Simulation summary

Q: What does PET-MAD-S 1.6 (machine-learned potential) give for ZnBi (Pbca, No. 61) ((001) biaxial strain, ε = +4.5%)?
A: The elastic strain energy is 22.65 meV atom⁻¹ and the average in-plane stress (tensile positive) is 2.828 GPa.

Q: What does revTPSS give for VMnP (P4/nmm, No. 129) (remark: doubtful)?
A: The magnetization M is 0.38 μB per atom.

Task: estimate the PBEsol result for CrZr4NbN6 (P-3m1, No. 164).
Answer: atomic volume 10.9 Å³ per atom

In the lab, KYS2 (R-3m) shows a volume of 25.54 Å³/atom (293 K, diffraction).
Q: What does WC give for KYS2 (R-3m, No. 166)?
A: The atomic volume is 25.2 Å³ per atom.

Task: estimate the PBEsol result for BiIn (P4/mmm, No. 123).
Answer: bulk modulus B0 49 GPa

Task: estimate the PBE result for CdHgSbCl (P3m1) (at 0.5 GPa).
Answer: average DOS within approximately ±0.2 eV of the Fermi level 0.226 states/eV per atom

Q: What does PBE give for CoFe (Cmme)?
A: The formation energy is 0.01 eV/atom.

Task: estimate the r²SCAN result for H2SnMoO6 (R-3, No. 148).
Answer: formation energy -1.38 eV/atom

Task: estimate the MACE-MPA-0 (machine-learned potential) result for Cd2GeSiO6 (R3, No. 146).
Answer: lowest zone-center optical phonon frequency (negative if imaginary) 108.0 cm^-1

Q: What does PBE give for Ti4VAl2B3 (R-3m, No. 166)?
A: The magnetization M is 0.00 μB per atom.

Task: estimate the PBE0@PBE result for Na4ZrCO6 (C2, No. 5) ((010) plane strained biaxially by +3%, remaining dimensions unchanged).
Answer: theoretical direct band gap 5.697 eV

Task: estimate the PBE+D3(BJ) result for Cu2PI (P3m1, No. 156).
Answer: average DOS within approximately ±0.2 eV of the Fermi level 0.629 states/eV per atom and mean magnitude of the group velocity on the Fermi surface 4.506 10⁵ m/s

Q: What does GW (G0W0@PBE) give for Ga4Al2P5As (Cm, No. 8) ((001) biaxial strain, ε = -1%)?
A: The theoretical direct band gap is 2.213 eV.

Task: estimate the r²SCAN result for GaSb (P4/mmm, No. 123) (under an applied pressure of 1.5 GPa).
Answer: average DOS within approximately ±0.2 eV of the Fermi level 0.431 states/eV per atom

Q: What does PBE give for CoPtAl2 (P4/mmm, No. 123) (under an applied pressure of 6 GPa)?
A: The magnetization M is 0.18 μB per atom.

Task: estimate the PBE result for AgSb3 (Pm-3m, No. 221).
Answer: average DOS within approximately ±0.2 eV of the Fermi level 0.619 states/eV per atom, elastic stiffness constant C11 47.99 GPa, elastic stiffness constant C12 64.50 GPa and elastic stiffness constant C44 -1.77 GPa

Task: estimate the PBE result for LaTaO4 (Cmc21) (-1.2% biaxial strain in the (001) plane).
Answer: elastic strain energy 2.942 meV atom⁻¹ and average in-plane stress (tensile positive) -2.572 GPa

In the lab, unstrained Re3B (Cmcm) shows a volume of 12.21 Å³/atom (diffraction).
Task: estimate the PBE result for Re3B (Cmcm, No. 63) (uniaxial strain ∥ [100]: -1%).
Answer: atomic volume 12.5 Å³ per atom

In the lab, TiOs (Pm-3m) shows a volume of 14.61 Å³/atom (diffraction).
Q: What does r²SCAN give for CsCl-type TiOs?
A: The atomic volume is 14.7 Å³ per atom.

Q: What does MACE-MPA-0 (machine-learned potential) give for SiWO5 (Pm, No. 6) ((001) plane strained biaxially by +1.5%, remaining dimensions unchanged)?
A: The elastic strain energy is 2.073 meV atom⁻¹ and the average in-plane stress (tensile positive) is 1.507 GPa.

Q: What does PBE give for B1 RbF ((110) biaxial strain, ε = -3%)?
A: The CBM effective mass is 0.48 mₑ.

Experiment gives TaTe2 (C2/m) a volume of 26.32 Å³/atom (diffraction).
Q: What does PBE+D3(BJ) give for TaTe2 (P63/mmc)?
A: The atomic volume is 25.3 Å³ per atom.

Task: estimate the vdW-DF result for ordered CdS0.5Se0.5 (R-3m, No. 166).
Answer: lowest zone-center optical phonon frequency (negative if imaginary) -56.80 cm^-1

In the lab, unstrained YN (Fm-3m) shows a smallest direct gap of 1.45 eV (powder, optical absorption edge).
Task: estimate the PBE result for rock-salt YN (Fm-3m) (+1.6% uniaxial strain along [110], other dimensions held).
Answer: theoretical direct band gap 0.605 eV

Q: What does SevenNet-0 (machine-learned potential) give for Zr4CN3 (R-3m, No. 166)?
A: The atomic volume is 12.5 Å³ per atom.

Task: estimate the PET-OMat-S (machine-learned potential) result for V5MoN6 (P-6m2, No. 187).
Answer: bulk modulus B0 351 GPa

Q: What does PBEsol give for KVOS (Pmm2, No. 25)?
A: The atomic volume is 20.6 Å³ per atom.

Task: estimate the PBEsol result for CoBC (P-6m2) (at 1.5 GPa).
Answer: magnetization M 0.53 μB per atom

Q: What does r²SCAN give for Ga6AsSb5 (Cm, No. 8)?
A: The atomic volume is 27.8 Å³ per atom.

Q: What does PBE give for high-temperature clinoenstatite (MgSiO3) (C2/c) (-0.5% uniaxial strain along [100])?
A: The largest O–ligand distance in the first coordination shell is 1.681 Å and the mean lateral strain ε_lat is 0.155 %.

Task: estimate the PET-OMAD-S+D3(BJ) (machine-learned potential) result for In3GaS4 (Cm).
Answer: formation energy -0.61 eV/atom

Q: What does PBE+D3(BJ) give for GaB5N4Sb2 (Amm2, No. 38)?
A: The atomic volume is 12.6 Å³ per atom.